Simulation summary

Compound	Space group	System	measured	Theory	Remark	Calculated energy band gap [eV]
Be<sub>3</sub>ZnTe<sub>3</sub>S	R3m, No. 160	-	-	mTASK	-	2.9
C<sub>10</sub>H<sub>12</sub>N<sub>4</sub>O<sub>5</sub>Se	P1, No. 1	-	-	LDA	-	2.9
Sc<sub>2</sub>S<sub>2</sub>Te	I4/mmm, No. 139	-	-	HSE06	-	1.0
monoclinic sodium metathioantimonite	C2/c, No. 15	initial space group P-1	optical gap = 1.73 eV (at room temperature, by diffuse reflectance, on a powder)	r2SCAN	-	1.1
anti-ThCr2Si2-type La<sub>2</sub>BiO<sub>2</sub>	-	-	-	PBEsol+SOC	-	0.0
EuMg<sub>5</sub>	P6/mmm, No. 191	-	-	HSE06	-	0.0
AgHg<sub>2</sub>AlSe<sub>4</sub>	I-42m, No. 121	-	-	HSE06	-	1.0
lakargiite (calcium zirconium trioxide)	-	-	-	DD-r²SCANH	-	6.5
CuInSn<sub>6</sub>	R-3, No. 148	uniaxial ε_[1-100] = -3.6%, ε<sub>⊥</sub> = 0	-	r2SCAN	-	0.0
dolomite CaMgC2O6	R-3	+0.8% uniaxial strain along [11-20]	-	HSE06	-	7.2
CoPd<sub>4</sub>Ni<sub>2</sub>Fe	P4mm, No. 99	-	-	HSE06	-	0.0
CaPb<sub>2</sub>Te<sub>3</sub>	Immm, No. 71	uniaxial ε_[010] = +1%, ε<sub>⊥</sub> = 0	-	HSE06	-	1.6
AgAuPbO2	C2/c	-	-	PBE0	-	2.4
ZnS (zinc(II) sulfide)	P4<sub>2</sub>/mnm, No. 136	-	ZnS (β, F-43m): band gap = 3.6 eV (0 K)	GAM	-	2.6
ZrO<sub>2</sub> (zirconium oxide)	P4<sub>2</sub>/nmc, No. 137	-	band gap = 5.78 eV (tetragonal, direct)	HSE06@PBE	-	6.1
Bi<sub>2</sub>Te<sub>3</sub> (dibismuth tritelluride)	P-3m1, No. 164	-2% equibiaxial strain in (0001)	unstrained Bi2Te3 (rhombohedral tetradymite, R-3m): band gap = 0.15 eV (spectroscopy)	PBEsol+D3(BJ)	-	0.7
Bi-IV	Cmce	-	Bi (phase not stated): band gap = 0.8 eV (monolayer, planar honeycomb bonded to SiC(0001), topologically nontrivial gap)	TM	-	0.0
ZnAl<sub>2</sub>SnO<sub>6</sub>	R3, No. 146	-	-	DD-r²SCANH	-	5.8
C<sub>18</sub>H<sub>19</sub>F<sub>2</sub>FeN<sub>6</sub>O<sub>3</sub>S<sub>2</sub>	Cc, No. 9	-	-	rVV10	doubtful: the run may have ended in a false, metastable or unconverged electronic or spin state	0.5
Ga<sub>2</sub>AlP<sub>3</sub>	Cm, No. 8	-	-	HSE06@PBE	-	2.3
Pb6CdSnTe8	P2/m	-	-	PBEsol	-	0.2
HgZn<sub>5</sub>S<sub>5</sub>Se	P3m1, No. 156	-2.4% axial strain in the [0001] direction	-	M11	-	6.8
LN-type zinc metatitanate	-	-	ZnTiO3 (R-3): band gap = 3.1 eV	WC	-	2.9
In<sub>4</sub>NAs<sub>3</sub>	P3m1, No. 156	-	-	M06-SX	-	0.0
ScAlPAs	I4<sub>1</sub>md, No. 109	-	-	LDA (VWN)	-	0.0
CdHg<sub>4</sub>SeTe<sub>4</sub>	Imm2, No. 44	-2% equibiaxial strain in (001)	-	PBEsol	-	0.0
NbWIr<sub>6</sub>	P-6m2, No. 187	-	-	LAK	-	0.0
Na<sub>3</sub>GaI<sub>4</sub>	I4/mmm, No. 139	+1.5% axial strain in the [110] direction	-	r2SCAN	-	2.3
stannite Cu<sub>2</sub>ZnSiTe<sub>4</sub>	-	-	band gap = 1.47 eV (tetragonal)	rSCAN	-	0.6
Cd<sub>2</sub>AlBiO<sub>6</sub>	R3, No. 146	-	-	QSGW	-	2.8
Ru<sub>2</sub>N	I4<sub>1</sub>/amd, No. 141	-	-	HSE06	-	0.0
CaCdCu4O6	Pmm2	+0.5% biaxial strain in the (001) plane	-	revTPSS	-	0.0